DFT results

Task: estimate the vdW-DF result for the (110) TaFeRhZn surface (space group F-43m) (slab thickness = 8.5 Å).
Answer: net magnetic moment μ 0.20 Bohr magnetons per atom

Q: What does SevenNet-l3i5 (machine-learned potential) give for Ta3Ru2Al (space group P4/mmm)?
A: The atomic volume is 16.3 Å3/atom.

Q: What does HSE12 give for the (10-10) YGa3Al2 surface (space group P-3m1) (slab thickness = 11.7 Å)?
A: The work function is 4.18 eV.

Q: What does r2SCAN give for BiSbSi2O7 (space group C2) (remark: doubtful: the cell and its end members may not have kept one structure)?
A: The Bi2Si2O7–Sb2Si2O7 mixing energy (C2/m endmembers as reference) is -7.166 meV per atom.

Q: What does PBEsol give for the (11-20) In4AlAs3Sb2 surface (space group R3m) (slab thickness = 6.5 Å)?
A: The surface formation energy is 0.50 J m-2.

Task: estimate the r2SCAN result for a neutral vacant Sc site (site 2 of 4) in YSc4AlN6 (space group Pm) (supercell of 24 atoms).
Answer: average nearest-neighbor outward relaxation at the defect site 0.131 Å and largest displacement magnitude among host-lattice atoms 0.224 Å

Task: estimate the MS-B86bl result for Zr3O2Se3Te (space group Cm) (remark: doubtful: it includes the strain energy of another functional's geometry).
Answer: formation energy per atom -1.81 eV atom⁻¹

Q: What does HSE06 give for substitutional Ir on the Si site in cubic perovskite SrSiO3 (doped with 12.5% iridium)?
A: The net μ_spin per cell is 1 μ_B.

Q: What does r2SCAN give for CaAg2Zn2 (space group I4/mmm)?
A: The formation energy per atom is -0.20 eV atom⁻¹.

Q: What does PBEsol give for Ag2PO4 (space group Fddd)?
A: The softest optical mode frequency at q = 0 (negative if unstable) is 46.33 cm^-1.

Task: estimate the r²SCAN+rVV10 result for substitutional vanadium on the Sn site in a sheet of Hf2SnSe6 (substituted fraction x = 1/4).
Answer: IP 6.05 eV

Task: estimate the LDA result for Sb2SSe2 (space group R-3m).
Answer: c44 34.06 GPa and νH 0.245

Q: What does PBEsol give for a neutral vacant Ag site (14-fold site) in Sc4ZrAg3 (space group P4/mmm) (32-atom cell, μi = μi(pure element))?
A: The defect formation enthalpy ΔHf is 1.52 eV.

Task: estimate the r²SCAN+rVV10 result for a neutral vacant Y site (3-fold site) in Y3Si (space group Pnma) (32-site supercell, μ_Y at the Y-rich limit) (remark: doubtful: it includes the strain energy of another functional's geometry).
Answer: defect formation enthalpy ΔHf 2.32 eV

Task: estimate the rVV10 result for a sheet of HfNAt (space group Pmmn) (1 layer).
Answer: IP 5.24 eV

Q: What does LDA give for a neutral Sn vacancy (site 1 of 4) in Sn4Ge2STe5 (space group P3m1) (36-atom cell, from the pure elements) (remark: doubtful: it includes the strain energy of another functional's geometry)?
A: The defect formation enthalpy ΔHf is 0.77 eV.

Task: estimate the PBEsol result for the (110) BaSr2Zn surface (space group P4/mmm) (slab thickness = 5.6 Å).
Answer: surface formation energy 0.42 J m-2

Q: What does r²SCAN+rVV10 give for Y3GaSe2 (space group Immm) (remark: doubtful: it includes the strain energy of another functional's geometry)?
A: The formation energy per atom is -1.69 eV atom⁻¹.

Task: estimate the PBEsol result for Ba2FeO2F2 (space group I4/mmm).
Answer: net magnetic moment μ 0.48 Bohr magnetons per atom

Q: What does r2SCAN give for substitutional Fe on the Pd site (site 1 of 2) in D022 TaPd3 (substituted fraction x = 1/27) (remark: doubtful: it includes the strain energy of another functional's geometry)?
A: The energy of substitution is 1.06 eV.

Task: estimate the HSE06 result for the (10-10) TaNbN surface (space group P-3m1) (slab thickness = 10.7 Å).
Answer: work function 3.79 eV

Q: What does r2SCAN give for infinite-layer CaCuO2?
A: The bulk modulus is 138 GPa.
Measurements on it find a bulk modulus of 96 GPa.

Task: estimate the PBEsol result for CoNi4Cu5 (space group C2/m).
Answer: N(E) within ~0.2 eV of EF 1.022 states/eV per atom, spin polarization near the Fermi level -61.55 % and maximum site-projected spin moment 1.692 μ_B

Q: What does optB86b-vdW give for the (0001) Sc4Co2Cu surface (space group R-3m) (slab thickness = 21.1 Å)?
A: The work function is 2.96 eV.